ordered Mg0.5Zn0.5O (space group Cmmm, No. 65) (+1.6% (001) biaxial strain) was studied in DFT (PBE) (remark: without LO-TO splitting), where its maximum zone-center phonon frequency (no LO-TO splitting) equals 568 cm^-1.
ordered Sc0.75In0.25N (space group Pm-3m, No. 221) was studied in RPBE (remark: without LO-TO splitting), where its maximum zone-center phonon frequency (no LO-TO splitting) equals 507 cm^-1.
Within PET-OMat-S (machine-learned potential), V6PtSi (space group Pm-3, No. 200) (-0.75% (001) biaxial strain) (remark: without LO-TO splitting) is found to have a maximum zone-center phonon frequency (no LO-TO splitting) of 332 cm^-1.
Th2BiN2 (space group I4/mmm, No. 139) (under 2 GPa pressure) was studied in PET-OMat-S (machine-learned potential) (remark: without LO-TO splitting), where its maximum zone-center phonon frequency (no LO-TO splitting) equals 548 cm^-1.
ordered Si0.75Sn0.25 (space group P-4m2, No. 115) (+1.6% (001) biaxial strain) was studied in DFT (r2SCAN) (remark: without LO-TO splitting), where its maximum zone-center phonon frequency (no LO-TO splitting) equals 444 cm^-1.
ScTi6Ta (space group P-6m2) was studied in PET-OMAD-S (machine-learned potential) (remark: without LO-TO splitting), where its maximum zone-center phonon frequency (no LO-TO splitting) equals 254 cm^-1.
Within CHGNet 0.3.0 (machine-learned potential), Na2Be2O3 (space group P21/c) (remark: without LO-TO splitting) is found to have a maximum zone-center phonon frequency (no LO-TO splitting) of 828 cm^-1.
ordered GeS0.5Se0.5 (space group P4/mmm, No. 123) was studied in rev-vdW-DF2 (remark: without LO-TO splitting), where its maximum zone-center phonon frequency (no LO-TO splitting) equals 124 cm^-1.
Within CHGNet 0.3.0 (machine-learned potential), LaYV2O6 (space group P4/mmm, No. 123) (remark: not the ground state; without LO-TO splitting) is found to have a maximum zone-center phonon frequency (no LO-TO splitting) of 570 cm^-1.
hexagonal CdS was studied in DFT (PBE) (remark: without LO-TO splitting), where its maximum zone-center phonon frequency (no LO-TO splitting) equals 278 cm^-1. As measured, CdS (F-43m) has a highest zone-centre phonon of 246 cm⁻¹ (film, 4.1 nm, 100 K, in situ resonant Raman).
Within DFT (PBEsol), Nb4C3Si (space group P63/mmc) (remark: without LO-TO splitting) is found to have a maximum zone-center phonon frequency (no LO-TO splitting) of 651 cm^-1.
Within MACE-MPA-0 (machine-learned potential), Hf2ZrMoN4 (space group Pmm2) (remark: without LO-TO splitting) is found to have a maximum zone-center phonon frequency (no LO-TO splitting) of 479 cm^-1.
Within DFT (PBE), Sr2TiHfO6 (space group I4/m) (remark: without LO-TO splitting) is found to have a maximum zone-center phonon frequency (no LO-TO splitting) of 796 cm^-1.
TiAlN2 (space group P4/mmm) was studied in DFT (PBEsol) (remark: without LO-TO splitting), where its maximum zone-center phonon frequency (no LO-TO splitting) equals 602 cm^-1.
Within MACE-MPA-0 (machine-learned potential), ordered Sn0.5Ge0.25Si0.25O2 (space group P2/m, No. 10) (remark: without LO-TO splitting) is found to have a maximum zone-center phonon frequency (no LO-TO splitting) of 797 cm^-1.
Within PET-OMat-S (machine-learned potential), InGa2N3 (space group I-4m2) (+1% uniaxial strain along [001]) (remark: without LO-TO splitting) is found to have a maximum zone-center phonon frequency (no LO-TO splitting) of 619 cm^-1.